Simulation summary

Compound  Space group  System  Theory  Remark  Result  lab value
L21 ScCo2Sn  -  -  optB86b-vdW  -  density of states within about 0.2 eV of the Fermi level 0.395 states/eV per atom; mean Fermi velocity 4.010 10⁵ m/s; spin polarisation near the Fermi level 76.32 %; largest spin moment on one atom 0.625 μB  ordered moment = 0.55 μB (for Co, magnetization at 5 K)
Rh5Ni  #123  under uniaxial strain of +2% in the [001] direction  HSE06  -  volume 13.1 Å³/atom  -
ScZr3  #187  -  mBEEF  -  density of states within about 0.2 eV of the Fermi level 1.018 states/eV per atom; mean Fermi velocity 2.409 10⁵ m/s  -
In5N2PAs2  #160  +0.8% equibiaxial strain in (0001)  LDA  -  density of states within about 0.2 eV of the Fermi level 0.090 states/eV per atom  -
SrLaAgSe3  #63  -  r2SCAN  -  lowest optical phonon at the zone centre (negative if imaginary) 40.04 cm⁻¹; mean electronic relative permittivity 6.345; long-wavelength refractive index (mean over directions) 2.519  -
Ga3AlP2Sb2  #160  under uniaxial strain of +1.2% in the [11-20] direction  PET-OMAD-S (machine-learned potential)  without LO-TO splitting  top optical phonon 413 cm-1  -
HfSi2GeO8  #71  -  r2SCAN  -  lowest optical phonon at the zone centre (negative if imaginary) 51.74 cm⁻¹; mean lattice thermal conductivity at 300 K 8.974 W/(m K); mean lattice thermal conductivity at 300 K with a single isotope of each element 9.058 W/(m K)  -
CaSn2Sb  P4/mmm  -4.5% biaxial strain in the (001) plane  LDA  doubtful  mean Fermi velocity 8.489 10⁵ m/s; energy relative to the unstrained cell 31.05 meV/atom  -